DFT results

| formula | space group | case | method | remark | result | measured |
|---|---|---|---|---|---|---|
| V2Ir3Al | P4/mmm | - | GGA-PBEsol | - | volume per atom 13.4 A^3/atom | - |
| galena (PbS) | - | ε_[110] = -1.5%, uniaxial | TM | - | calculated minimum direct band gap 0.341 eV | unstrained PbS (rocksalt, Fm-3m): smallest direct gap = 0.41 eV (300 K) |
| HfTiCu4Al2 | P-6m2 | - | PET-OMat-S (machine-learned potential) | without LO-TO splitting | highest-frequency Γ mode without LO–TO splitting 333 cm⁻¹ | - |
| Ba2SnS4 | Ama2 | - | HSE06 hybrid DFT | - | volume per atom 30.8 A^3/atom | Ba2SnS4 (Pna21): volume = 29.54 Å³/atom (diffraction) |
| Ba2AuAs | R-3m | - | WC | - | volume per atom 36.2 A^3/atom | - |
| HfZrNi4Al2 | P-6m2 | - | HSE12s+SOC | - | density of states within about 0.2 eV of the Fermi energy 0.526 states/eV per atom | - |
| Na2Cu2SnTe4 | C2/m | - | MACE-MPA-0 (machine-learned potential) | without LO-TO splitting | highest-frequency Γ mode without LO–TO splitting 155 cm⁻¹ | - |
| wurtzite BeTe | P6_3mc | - | rSCAN | - | volume per atom 22.6 A^3/atom | - |
| CsZnInBr2Cl4 | C2 | - | HSE06 hybrid DFT | - | max. Γ phonon freq. (computed cell) 268.1 cm⁻¹; mixing energy relative to CsZnInCl6 and CsZnInBr6 in the P312 structure -0.401 meV atom⁻¹ | - |
| Ta3Ge2Sn | P3m1 | - | r2SCAN meta-GGA | - | volume per atom 21.1 A^3/atom | - |
| Ga5P3As2 | I-4m2 | on the lattice of In5P3As2 | TASK | - | calculated minimum direct band gap 0.498 eV | GaP0.6As0.4 (alloy, F-43m): smallest direct gap = 2.16 eV (polycrystal, 1e+17 carriers per cm³, 300 K, electroreflectance) |
| Sc2ZrInO | P4/mmm | - | MS-PBEl | - | volume per atom 18.0 A^3/atom | - |
| BaPdPO6 | P312 | - | HSE06 hybrid DFT | without LO-TO splitting | highest-frequency Γ mode without LO–TO splitting 766 cm⁻¹ | - |
| MgTlO6I | P312 | 12 GPa | MACE-MPA-0 (machine-learned potential) | without LO-TO splitting | highest-frequency Γ mode without LO–TO splitting 698 cm⁻¹ | - |
| TaPd2Ni | P4/mmm | - | r2SCAN meta-GGA | without LO-TO splitting | highest-frequency Γ mode without LO–TO splitting 221 cm⁻¹ | - |
| WAl | P-1 | fixed WPt cell | HSE06 hybrid DFT | - | calculated VBM–CBM gap 0.00 eV | - |
| Mg5AsP7 | Cm | - | DFT-LDA | - | calculated minimum direct band gap 0.444 eV | - |
| Li4Mg2ZnCdAs4 | I-42m | - | r2SCAN meta-GGA | - | effective mass of electrons 0.13 m₀ | - |
| W2Ta2Si7Ge | I4mm | - | HSE06 hybrid DFT | - | density of states within about 0.4 eV of the Fermi energy 0.178 states/eV per atom | - |
| Mg2Zn3S2Te3 | R3m | - | PET-OMat-S (machine-learned potential) | - | bulk elastic modulus 44 GPa | - |
| TaNbSi2C4 | P3m1 | biaxially strained by -1.5% in the (10-10) plane | HSE12s | - | density of states within about 0.2 eV of the Fermi energy 0.289 states/eV per atom; E(ε) − E(0) 8.044 meV atom⁻¹; mean in-plane normal stress in the tension-positive convention -7.287 GPa | - |
| SnPbSi | P3m1 | - | r2SCAN meta-GGA | - | volume per atom 31.7 A^3/atom | - |
| VRu2Zn | P4/mmm | ε_[110] = -1%, uniaxial | HSE03 | - | density of states within about 0.2 eV of the Fermi energy 0.520 states/eV per atom; average Fermi velocity 4.371 10⁵ m/s; E(ε) − E(0) 1.287 meV atom⁻¹; uniaxial tensile stress (negative in compression) -3.151 GPa | - |
| MgCd4Se3Te2 | R3m | - | B3LYP | - | volume per atom 32.3 A^3/atom | - |